Computed values

Within SevenNet-0+D3(BJ) (machine-learned potential), YGaO3 [Imma] is found to have a V/N of 11.2 A^3/atom.

Within GGA-PBEsol, LaZn4Ga2 [Cmmm] (at 5 GPa) is found to have a V/N of 16.6 A^3/atom.

titanium(IV) selenide [P63/mmc, hexagonal] was studied in rev-vdW-DF2, where its V/N equals 22.0 A^3/atom. Experimentally, TiSe2 (P-3m1) has a volume of 21.60 Å³/atom (diffraction).

CeRuAsO [P4/nmm, tetragonal] was studied in r2SCAN meta-GGA, where its V/N equals 17.2 A^3/atom.

zircon-type scandium orthovanadate was studied in HSE06 hybrid DFT, where its V/N equals 11.7 A^3/atom. In the lab, ScVO4 (I41/amd) shows a volume of 11.79 Å³/atom (296 K, diffraction).

Within GGA-PBEsol, ordered ZnSn0.5Ge0.5O3 [R3, rhombohedral] is found to have a V/N of 10.4 A^3/atom.

In4AlAs5 [Cm] was studied in PET-OMat-S (machine-learned potential), where its V/N equals 28.3 A^3/atom.

Within r2SCAN+D3(BJ), O2BrF [Cc, monoclinic] (P = 2 GPa) is found to have a V/N of 14.4 A^3/atom.

Within HSEsol, Gd2Ni2In [P4/mbm, tetragonal] is found to have a V/N of 19.6 A^3/atom.

Ta8GaP3 [P422, tetragonal] was studied in r2SCAN meta-GGA, where its V/N equals 15.8 A^3/atom.

Within GGA-PBEsol, Mg2La3LuO8 [Amm2, orthorhombic] is found to have a V/N of 12.9 A^3/atom.

Within r2SCAN meta-GGA, Li2CaAg2P2 [R-3m] is found to have a V/N of 17.5 A^3/atom.

Zn6Te5S [I222] was studied in Stillinger-Weber (force field) (remark: doubtful: it relaxed to a cell whose proportions differ from the given one's by over 8%), where its V/N equals 25.9 A^3/atom.

Within MACE-MPA-0 (machine-learned potential), LaTlS2 [P2/m, monoclinic] (P2/m site ordering, fraction of unlike pairs = 67%) is found to have a V/N of 27.0 A^3/atom.

Within PET-OMAD-S (machine-learned potential), MgCdScN [P21/m, monoclinic] (Pm site ordering, fraction of unlike pairs = 56%) is found to have a V/N of 17.4 A^3/atom.

Within HSE06 hybrid DFT, In3As2Sb [Immm, orthorhombic] (+2% (001) biaxial strain) is found to have a V/N of 25.1 A^3/atom.

PdPtGe [P63mc] was studied in GGA-PBEsol, where its V/N equals 15.7 A^3/atom.

RbAgCu2H4 [F-43m, cubic] was studied in DFT-LDA, where its V/N equals 12.2 A^3/atom.

BaAuAl [Pnma, orthorhombic] was studied in GGA-PBEsol, where its V/N equals 27.7 A^3/atom.

Within MACE-MPA-0 (machine-learned potential), TiMo5Ir2 [P-4m2] (+1.5% uniaxial strain along [100]) is found to have a V/N of 15.3 A^3/atom.

Within LAK, high-temperature cubic Ni3Sn is found to have a V/N of 13.2 A^3/atom. Measurements on it find a volume of 13.37 Å³/atom (diffraction).

Within r2SCAN meta-GGA, NiCrSb2 [P63/mmc] (remark: not the ground state) is found to have a V/N of 19.9 A^3/atom.

Within PET-OMat-S (machine-learned potential), CsMoSO6 [P312, trigonal] is found to have a V/N of 16.2 A^3/atom.

Within PET-OMat-S (machine-learned potential), ScVFe2C [P4/mmm, tetragonal] is found to have a V/N of 12.0 A^3/atom.